DFT results

tin lead silicide (SnPbSi6) in R3m, rhombohedral | PW91 | volume 24.5 Å³/atom
rhombohedral aluminum carbide in R-3m, rhombohedral, ε_biax = +3% in the (0001) plane | DFT-PBE (remark: without LO-TO splitting) | top optical phonon 851 cm-1; vs lab value: unstrained Al4C3 (R-3m): highest zone-centre phonon 864.4 cm⁻¹ (powder, Raman)
RuPtPdNi intermetallic in Pmmm, orthorhombic, cell parameters taken from FePtPdNi | DFT-PBEsol | net moment 0.00 μB/atom
ordered AlP0.5As0.5 in P3m1, trigonal, ε_biax = +1.2% in the (0001) plane | HSE06@PBE | calculated smallest direct gap 2.412 eV
Hf3Zr3N4O6 in Cm, monoclinic, sheared by +0.75% between the [001] and [100] axes | DFT (r2SCAN) | energy relative to the unstrained cell 0.214 meV/atom | shear stress 0.660 GPa
NbWS2Se2 in P-6m2, hexagonal, ε_biax = +2% in the (0001) plane | PBE+D3(BJ) | volume 19.8 Å³/atom
barium triselenide (BaSe3) in P-421m, tetragonal, +3% strain along the [100] axis, no transverse cell relaxation | GLLB-SC | calculated band gap 1.87 eV; vs lab value: unstrained BaSe3 (P-421m): band gap 1.6 eV (powder, optical absorption edge)
lithium iron antimonide (LiFeSb) in P4/nmm, tetragonal | DFT (r2SCAN) | net moment 0.93 μB/atom